First-principles data

With PET-OMAD-S (machine-learned potential), we obtain for B1 MgO an isotropic shear modulus μ (Hill approximation) of 126.8 GPa, a Young's modulus E in the Hill approximation of 302.3 GPa, a single-crystal elastic constant C11 of 295.9 GPa, a single-crystal elastic constant C12 of 97.24 GPa, a single-crystal elastic constant C44 of 149.3 GPa and a Poisson's ratio (Hill) of 0.192. Experiment gives MgO (Fm-3m) a shear modulus of 128 GPa (cubic, polycrystal, 293 K), a Young's modulus of 310 GPa (ceramic, 298 K), a C11 of 297.08 GPa (single crystal, 298 K), a C12 of 95.36 GPa, a C44 of 155.8 GPa (293 K) and a Poisson's ratio of 0.18 (295 K, Voigt-Reuss-Hill average of measured elastic constants).